compound & space group & case & lab value & functional & remark & result \\
\hline
KEuHfWO$_6$ & #216 & - & - & DFT (PBEsol) & - & magnetization M 0.69 Bohr magnetons per atom \\
CdSnO$_2$ (cadmium tin oxide) & #99 & - & - & r²SCAN+rVV10 & - & theoretical energy gap 0.77 eV \\
Ni2Ge & Pnma & - & formation enthalpy = -110.1 kJ/mol, or -0.3804 eV/atom & r2SCAN meta-GGA & doubtful: it includes the strain energy of another functional's geometry & formation energy per atom -0.27 eV/atom \\
Sr2HfGeO6 & Fm-3m & - & - & PBEsol+U & - & theoretical energy gap 4.57 eV \\
Ba$_3$In$_2$O$_6$ (barium indium oxide) & #139 & - & - & r2SCAN meta-GGA & - & harmonic average of the effective mass of holes over crystal directions 0.910 mₑ \\
Fe-Pt-Co compound Fe$_3$Pt$_2$Co$_3$ & #115 & (001)-plane biaxial strain: +1% & - & DFT (PBE) & - & magnetization M 1.77 Bohr magnetons per atom \\
SnSi3CGe3 & Cm & - & - & B3PW91 & - & theoretical smallest valence-to-conduction band gap at the same k-point 1.047 eV \\
BiSbI6 & - & sheet, -1% uniaxial strain along a shortest lattice vector & - & DFT-LDA & - & E(ε) − E(0) 0.277 meV per atom; uniaxial stress as force per unit width (positive for tension) -0.155 N/m \\
CdMgSSe & #156 & - & - & HSE06@PBE & - & theoretical smallest valence-to-conduction band gap at the same k-point 2.111 eV \\
InSb2P3 & Imm2 & on the lattice of InAl2P3 & - & r2SCAN meta-GGA & - & theoretical energy gap 0.00 eV \\
KMgAs (potassium magnesium arsenide) & #186 & - & - & TPSS & - & theoretical energy gap 0.55 eV \\
PbGa2O4 & Cc & +1.5% biaxial strain in the (001) plane & unstrained PbGa2O4 (P1): volume = 15.07 Å³/atom (diffraction) & DFT (PBE) & - & volume per atom 16.2 Å^3/atom \\
AuGaO3 & C2/c & - & - & DFT (PBEsol) & doubtful & harmonic average of the effective mass of holes over crystal directions 1.095 mₑ \\
Ag-Ni compound AgNi & #123 & ε_[001] = +2.4%, uniaxial & - & DFT (PBEsol) & - & average strain perpendicular to the loading direction -0.937 % \\
ordered CdSe$_{0.75}$Te$_{0.25}$ & #25 & - & - & DFT (PBEsol) & - & ρ 5.701 g/cm³; mean NN distance 2.659 Å; a-axis length 4.383 Å; lattice constant b 8.766 Å; lattice parameter c 6.172 Å; average of the 4 shortest interatomic distances from the Cd site 2.682 Å \\
ordered In$_{0.75}$Al$_{0.25}$P & #38 & ε_[010] = +1%, uniaxial & - & DFT (PBE) & - & harmonic average of the effective mass of holes over crystal directions 0.174 mₑ; E(ε) − E(0) 0.695 meV per atom; axial stress under uniaxial loading (tensile positive) 0.902 GPa \\